Simulation summary

Task: estimate the PBE result for trigonal CdHgTe₂ (No. 156) (+2.4% [11̄00] uniaxial strain).
Answer: average Poisson strain -0.783 %

Q: What does rSCAN give for tetragonal HfTaSi₂ (No. 123)?
A: The DOS within ~0.2 eV of EF is 0.478 states/eV per atom and the mean Fermi velocity ⟨vF⟩ is 5.359 10⁵ m/s.

Task: estimate the r2SCAN result for a 2D sheet of Pb₂SSe (under an in-plane biaxial strain of +1%).
Answer: E_vac − E_VBM 4.54 eV

Q: What does PBE give for B2 AgMg (Pm-3m) (on the lattice of AgCd)?
A: The DOS within ~0.2 eV of EF is 0.304 states/eV per atom, the mean Fermi velocity ⟨vF⟩ is 12.72 10⁵ m/s, the ħω_p (directional average) is 8.277 eV and the (ρλ)_avg over directions is 9.502 10⁻¹⁶ Ω m².

Task: estimate the PET-OMAD-S (machine-learned potential) result for trigonal Zn₃STe₂ (No. 164).
Answer: V/N 20.3 A^3/atom

Task: estimate the HSE03 result for a 2D sheet of WMoTe₄ (under an in-plane biaxial strain of -1.2%).
Answer: E_vac − E_VBM 4.96 eV

Task: estimate the PBEsol result for trigonal LuCuNCl (No. 156).
Answer: volumetric mass density 7.213 g/cm^3, mean NN distance 2.094 Å, length of lattice vector a 3.559 Å, c-axis length 6.042 Å and mean bond length between the Cl site and its 3 nearest neighbours 2.555 Å

Q: What does PBE give for hexagonal CdZnS₂ (No. 186)?
A: The V/N is 23.1 A^3/atom.

Q: What does MEAM (force field) give for orthorhombic MoPt₂ (No. 71) (-1.2% isotropic strain within the (001) plane)?
A: The ΔE vs. the undeformed cell is 5.657 meV atom⁻¹ and the ⟨σ∥⟩ (tension positive) is -5.058 GPa.

Q: What does PBEsol give for C15 MgZn₂ (No. 227) (remark: without LO-TO splitting)?
A: The highest optical phonon frequency at Γ is 277 1/cm.

Task: estimate the r2SCAN+D3(BJ) result for trigonal Rb₄GaVF₁₂ (No. 164).
Answer: C33 24.73 GPa and C44 10.35 GPa

Q: What does SevenNet-0 (machine-learned potential) give for tetragonal SnO₂ (No. 137)?
A: The V/N is 12.0 A^3/atom.
In the lab, SnO2 (P42/mnm) shows a volume of 11.91 Å³/atom (diffraction).